Simulation summary

At the r²SCAN level, cobalt iridium phosphide (Co5Ir3P4) (P-42m) shows a formation energy from the elements of -0.42 eV/atom. At the r2SCAN+rVV10 level, KAs4O6I (P6/mmm) shows a formation energy from the elements of -1.40 eV/atom. At the r2SCAN+rVV10 level, rock-salt caesium bromide (Fm-3m) shows a formation energy from the elements of -2.02 eV/atom. Experiment gives CsBr (Pm-3m) a formation enthalpy of -97.64 kcal/mol (298 K). At the r²SCAN level, lithium zinc indium oxide (Li2ZnIn2O5) (Cm) shows a formation energy from the elements of -1.85 eV/atom. According to r2SCAN+D4, yttrium oxide chloride (Pmmn) has a formation energy from the elements of -3.42 eV/atom. As measured, YOCl (P4/nmm) has a formation enthalpy of -1020 kJ/mol (powder, 298 K, oxide melt drop solution calorimetry). At the r2SCAN+rVV10 level, lanthanum nickel silicide (La5Ni6Si6) (I4/mmm) shows a formation energy from the elements of -0.74 eV/atom. According to r²SCAN, cobalt zirconium germanide (Co2ZrGe) (Fm-3m) has a formation energy from the elements of -0.42 eV/atom. According to r²SCAN, Li3Cu5Ge4O12 (P2/m) has a formation energy from the elements of -1.52 eV/atom. According to GGA-PBE, barium tantalum nitride (BaTaN2) (P4/nmm) has a formation energy from the elements of -0.97 eV/atom. According to r²SCAN, anatase (titanium(IV) oxide) has a formation energy from the elements of -3.33 eV/atom. As measured, it has a formation enthalpy of -939.7 kJ/mol (anatase, 298 K). According to r2SCAN+rVV10, Rb2SiS3 (C2/m) has a formation energy from the elements of -1.32 eV/atom. At the r²SCAN level, Rh2YB2C (I4/mmm) shows a formation energy from the elements of -0.67 eV/atom.